formula	space group	case	functional	remark	result	observed
tetragonal hafnium(IV) silicate (HfSiO4)	#113	(100) facet, 6.7 Å thick film	r2SCAN	-	electron affinity (EA) 4.1 eV	-
trigonal Pt4O4SeS3	#156	-	rVV10	-	E_f -0.5 eV per atom	-
tetragonal LaSH (100)	#129	16.3 Å thick film	PBE	-	calculated energy band gap 0.5 eV	-
trigonal Ca3Ag3As2P	#157	neutral Ag-on-Ca antisite defect, 27-atom supercell, referenced to the pure elements	SevenNet-l3i5 (machine-learned potential)	-	E_form 2.8 eV	-
zinc-blende indium monoantimonide (110)	-	14.1 Å thick film	LDA	doubtful: it includes the strain energy of another functional's geometry	E_surf 0.5 J/m²	-
rhombohedral GaAlN2 (11-20)	#166	4.4 Å thick film	PBEsol	-	E_surf 2.9 J/m²	-
rhombohedral dibarium nitride (Ba2N)	#166	(11-20) facet, 8.1 Å thick film	PBEsol	-	mean density of states in a window of roughly ±0.2 eV centred on EF 0.181 states/eV per atom	-
In2AlSb3	I-4m2	(100) surface, 6.9 Å film	HSE06@PBE	-	ionization potential 5.0 eV	-
tetragonal CaPd2Ge2	#139	Sn incorporated on the Ge sublattice, substitution level 1/10	r2SCAN	-	ΔE_sub 0.2 eV	-
rhombohedral MoRe3S4Te4	#160	Al incorporated on the Mo sublattice, substitution level 1/4	PBEsol	-	ΔE_sub 1.4 eV	-
monoclinic TaNbO5	#6	neutral vacancy on the O sublattice (site 5 of 5), 28-atom supercell, referenced to the pure elements	PBE	-	E_form 5.7 eV	-
hexagonal CuGa2SiN4	#187	neutral vacancy on the N sublattice (next to 3 Cu), 32-atom supercell, referenced to the pure elements	PBE+D3	doubtful: it includes the strain energy of another functional's geometry	E_form -1.0 eV	-
CdSn3O4	-	Al incorporated on the Sn sublattice (site 1 of 2) in a sheet, doped with 16.7% aluminum	revPBE	doubtful: the average over energy may be far from the value at the Fermi level itself, and can even change the other way	mean density of states in a window of roughly ±0.4 eV centred on EF 0.175 states/eV per atom	-
ZnSnO3	C2/m	(001) surface, 22.9 Å film	SevenNet-l3i5 (machine-learned potential)	-	E_surf 0.8 J/m²	-
trigonal TiSSe	#156	two-dimensional (2D) nanosheet, layer count 1	vdW-DF	-	mean density of states in a window of roughly ±0.2 eV centred on EF 0.237 states/eV per atom	-
β-molybdenum digermanide	#139	-	PBE+rVV10L	-	mean density of states in a window of roughly ±0.2 eV centred on EF 0.222 states/eV per atom; average Fermi velocity 3.968 10⁵ m/s	-
Pt2Mo-type VNi2 (100)	-	7.5 Å thick film	LDA	doubtful: it includes the strain energy of another functional's geometry	E_surf 3.2 J/m²	-
monoclinic Sc4InN5	#12	-	PBE	-	calculated direct band gap 1.352 eV	-
monoclinic NbWS4	#8	two-dimensional (2D) nanosheet, layer count 1	LDA	-	mean density of states in a window of roughly ±0.2 eV centred on EF 0.446 states/eV per atom	-
perovskite MgGeO3	Pnma	(100) surface, 10.3 Å film	LDA	doubtful: it includes the strain energy of another functional's geometry	E_surf 1.7 J/m²	-
tetragonal Ge2Si (100)	#119	8.0 Å film with H-terminated surfaces	vdW-DF2	-	electron affinity (EA) 3.6 eV	-
CdI2-type hafnium(IV) selenide	-	-	r2SCAN	-	calculated largest spacing between adjacent energy levels near the Fermi level 0.595 eV; calculated electronic gap between occupied and empty levels 0.595 eV	band gap = 1.1 eV
trigonal InGa3Se4	#156	-	PBE+D3	-	calculated largest spacing between adjacent energy levels near the Fermi level 0.537 eV; calculated electronic gap between occupied and empty levels 0.537 eV	-
rhombohedral MgZnO2	#160	neutral vacancy on the Zn sublattice, 28-atom simulation cell	LAK	-	cell spin magnetic moment 2 μ_B; max. atomic spin moment ms 0.300 μ_B	-
beta-antimony dioxide	#15	-	PBEsol	-	calculated energy band gap 2.3 eV	SbO2 (phase not stated): optical gap = 2.95 eV (UV spectroscopy)
Mo4S4SeTe3	P3m1	Cl substituting for S (site 3 of 4), 25% Cl	MS2	-	mean density of states in a window of roughly ±0.4 eV centred on EF 0.293 states/eV per atom	-
cubic KNaTaNbO6	#216	-	HSE06@PBE	-	calculated energy band gap 3.6 eV	-
orthorhombic YSc3In2N6	#25	neutral vacancy on the N sublattice (site 5 of 6), 24-atom supercell, referenced to the pure elements	PET-OMat-S (machine-learned potential)	-	E_form 2.1 eV	-
Li4NH	I41/a	-	r2SCAN	-	lattice parameter along the a axis 4.818 Å; unit-cell parameter c 9.826 Å; calculated density 1.245 g/cc; average nearest-neighbour interatomic distance 1.931 Å; separation of the closest pair of atoms 1.915 Å	a = 4.886, c = 9.918 Å (tetragonal low-temperature phase, 298 K, powder XRD)
trigonal Ge4SiC3 (11-20)	#156	8.4 Å thick film	PBE	-	average nearest-neighbour interatomic distance 1.950 Å; vertical distance between the film's topmost and bottommost nuclei 8.830 Å; separation of the closest pair of atoms 1.329 Å	-
monoclinic Al4P2NAs	#6	-	GFN1-xTB (tight binding)	-	G_Hill 31.35 GPa; Hill-averaged Young's modulus 81.99 GPa; maximum zone-centre vibrational frequency of the computational cell 451.0 1/cm; isotropic Poisson ratio (VRH) 0.308; Vickers hardness predicted by an empirical model 4.733 GPa; longitudinal wave speed cL in a polycrystal 6.350 km s⁻¹	-
CdSnTe3	R3m	-	PBE	-	lattice parameter along the a axis 4.394 Å; unit-cell parameter c 27.70 Å	-